First-principles data

r2SCAN+D3(BJ) gives B3 beryllium sulfide (P = 9 GPa) a mean atomic volume of 13.2 A^3/atom.

DFT-r2SCAN gives rock-salt TiN in Fm-3m (at 3 GPa) a mean atomic volume of 9.4 A^3/atom. Experiment gives TiN (Fm-3m) at ambient pressure a volume of 9.51 Å³/atom (diffraction).

DFT-PBEsol gives fluorite-type barium fluoride a mean atomic volume of 19.5 A^3/atom. Experiment gives BaF2 (Fm-3m) a volume of 19.86 Å³/atom (diffraction).

optB86b-vdW gives B2 IrAl in Pm-3m a mean atomic volume of 13.6 A^3/atom.

PET-OMAD-S (machine-learned potential) gives Y2AsPO8 in No. 119 a mean atomic volume of 12.6 A^3/atom.

r2SCAN+SOC gives TiWIrCu in No. 99 a mean atomic volume of 14.5 A^3/atom.

PET-MAD-S 1.6 (machine-learned potential) gives zincblende gallium phosphide in No. 216 (P = 1.5 GPa) a mean atomic volume of 19.9 A^3/atom. As measured, GaP (F-43m) at ambient pressure has a volume of 20.24 Å³/atom (diffraction).

SCAN predicts that wurtzite cadmium selenide in No. 186 has a mean atomic volume of 28.7 A^3/atom. In the lab, it shows a volume of 28.05 Å³/atom (diffraction).